| formula | space group | case | theory | remark | result | expt. |
|---|---|---|---|---|---|---|
| Zn2SnGeO6 | R3 | -2.4% biaxial strain in the (0001) plane | DFT-LDA | - | mean in-plane stress, positive in tension -10.75 GPa | - |
| rutile tin dioxide | P4_2/mnm | (001) biaxial strain, ε = -1% | PBE+D3(BJ) | - | lowest optical phonon at the zone centre (negative if imaginary) 68.06 cm⁻¹ | - |
| Sr2HfTiO6 | Amm2 | - | MACE-MPA-0 (machine-learned potential) | - | lowest optical phonon at the zone centre (negative if imaginary) 69.57 cm⁻¹ | - |
| W7Co | Im-3m | - | DFT-LDA | doubtful | formation energy 0.12 eV/atom | - |
| Li2AuAgSn2 | P-6m2 | (0001) biaxial strain, ε = +1% | DFT-LDA | - | lattice constant a 4.679 Å; lattice constant c 5.906 Å; density 8.246 g/cm³; mean distance to the nearest neighbour 2.780 Å; shortest distance from Sn to its first shell of neighbours 2.701 Å; longest distance from Sn to its first shell of neighbours 3.083 Å | - |
| PdTe2 | Pa-3 | - | MACE-MPA-0 (machine-learned potential) | - | lowest optical phonon at the zone centre (negative if imaginary) 41.94 cm⁻¹ | - |
| RuTi2 | Fm-3m | - | DFT (PBEsol) | - | density 6.248 g/cm³; mean distance to the nearest neighbour 2.571 Å; lattice constant a 5.937 Å; mean distance from the Ru site to its 8 nearest neighbours 2.571 Å | - |
| ordered In0.5Ga0.5Bi | P3m1 | - | DFT (PBEsol) | - | formation energy 0.09 eV/atom | - |
| Fe2Co2PtAu3 | P4mm | - | EAM (force field) | - | volume 13.7 Å³/atom | - |
| Mg2GeO4 | P-3m1 | +1.6% uniaxial strain along [11-20], other dimensions held | DFT (PBE) | - | electron effective mass 0.37 m_e | - |
| lutetium hafnate pyrochlore | - | - | r2SCAN+rVV10 | doubtful | hole mass (harmonic mean over directions) 0.780 m_e | - |
| NaAgO | I4/mmm | started as I-4m2 | MACE-MPA-0 (machine-learned potential) | - | volume 18.3 Å³/atom | volume = 17.43 Å³/atom (diffraction) |
| scandium phosphate | I-4 | - | DFT (PBEsol) | - | shear modulus (Hill average) 13.81 GPa; Young's modulus (Hill average) 36.55 GPa; elastic constant C44 14.97 GPa; transverse speed of sound in a polycrystal 2.780 km/s; elastic Debye temperature 332.6 K | - |
| ScAlGa2O6 | R3 | - | DFT (PBEsol) | - | volume 9.9 Å³/atom | - |
| beta-indium monoselenide | - | (0001) biaxial strain, ε = +1.6% | PBE+D3(BJ) | - | lowest optical phonon at the zone centre (negative if imaginary) 16.73 cm⁻¹ | - |
| NbAlB4 | Pmmm | - | PBE+SOC | - | density of states within about 0.2 eV of the Fermi level 0.223 states/eV per atom | - |
| CoPd | Pm-3m | - | DFT (PBE) | - | volume 13.5 Å³/atom | - |
| Al2SeS | - | sheet | DFT (PBEsol) | doubtful | ionization potential 6.09 eV | - |
| ordered In0.5Ga0.5P | P3m1 | uniaxial [1-100] strain of -3% | GFN1-xTB (tight binding) | - | volume 23.9 Å³/atom | - |
| GaAl3As3Sb | Imm2 | - | PET-OMat-S (machine-learned potential) | - | formation energy -0.34 eV/atom | - |
| Heusler MnFe2Al | Fm-3m | +2.4% uniaxial strain along [110] | DFT-LDA | not the ground state | mean Fermi velocity 1.062 10⁵ m/s; largest spin moment on one atom 2.050 μB | - |
| NaLiTa2O6 | R3 | - | DFT (PBE) | - | theoretical band gap 3.37 eV | - |
| manganese | Im-3m | - | DFT (PBEsol) | - | magnetic moment 0.71 μB/atom | - |
| niobium iron antimonide | F-43m | - | DFT-LDA | - | Poisson's ratio (Hill average) 0.298; longitudinal speed of sound in a polycrystal 6.042 km/s; transverse speed of sound in a polycrystal 3.241 km/s; elastic Debye temperature 420.4 K | Debye temperature = 375 K (polycrystal, calorimetric, C/T vs T² fit below 11 K) |